Calculated properties

compound	symmetry	theory	result	expt.
CuNi2AsO6	R3, #146	HSE06	theoretical minimum direct band gap 1.37 eV	-
NaAlCr2O8	C2/m, #12	HSE06	theoretical minimum direct band gap 3.65 eV; theoretical band gap with SOC 3.57 eV	-
CuTc2O8	P-1, #2	r²SCAN+rVV10	theoretical minimum direct band gap 1.30 eV	-
ordered AgI0.25Br0.75	Pmn2_1, #31	r²SCAN+rVV10	theoretical minimum direct band gap 1.53 eV; theoretical band gap with SOC 1.44 eV	AgI0.25Br0.75 (alloy, Fm-3m): band gap 2.45 eV (4.2 K, analysis of the indirect optical absorption edge)
Rb4As2Se5	Cm, #8	HSE06	theoretical minimum direct band gap 2.59 eV; theoretical band gap with SOC 2.45 eV	-
MgCdMnTe3	P3m1, #156	HSE06	theoretical minimum direct band gap 2.48 eV; theoretical band gap with SOC 2.30 eV	-
Fr2MgTe2	Ibam	HSE06	theoretical minimum direct band gap 2.97 eV; theoretical band gap with SOC 2.62 eV; theoretical smallest same-k valence-to-conduction gap with SOC 2.73 eV	-
PbIn2NpCl8	P2/m, #10	HSE06	theoretical minimum direct band gap 1.71 eV	-
Cu2ZnO4	P3m1	HSE06	theoretical minimum direct band gap 0.42 eV	-
Rb2Pb2Ti2O7	P-3m1, #164	HSE06	theoretical minimum direct band gap 4.58 eV; theoretical band gap with SOC 4.15 eV; theoretical smallest same-k valence-to-conduction gap with SOC 4.24 eV	-
TlSb4F13	I-4, #82	HSE06	theoretical minimum direct band gap 6.30 eV; theoretical band gap with SOC 5.95 eV; theoretical smallest same-k valence-to-conduction gap with SOC 6.22 eV	-
BaCaTe2	P63/mmc	r²SCAN+rVV10	theoretical minimum direct band gap 2.40 eV; theoretical band gap with SOC 1.49 eV	-
wurtzite-stannite Ag2ZnGeS4	-	GW (G₀W₀@r²SCAN)	theoretical minimum direct band gap 2.00 eV; QP renormalization factor Z_VBM 0.76; Z_CBM 0.80; theoretical band gap with SOC 2.00 eV; theoretical smallest same-k valence-to-conduction gap with SOC 2.00 eV	Ag2ZnGeS4 (tetragonal, I-42m): band gap 2.5 eV
K2Hg2IrO6	C2/m, #12	r2SCAN	theoretical minimum direct band gap 0.88 eV; theoretical band gap with SOC 0.74 eV	-
Li2Mn3Cl8	Cmce, #64	r²SCAN+U	theoretical minimum direct band gap 4.41 eV	-
Na2ZnBe2O4	C2/m, #12	HSE06	theoretical minimum direct band gap 4.20 eV; theoretical band gap with SOC 4.20 eV	-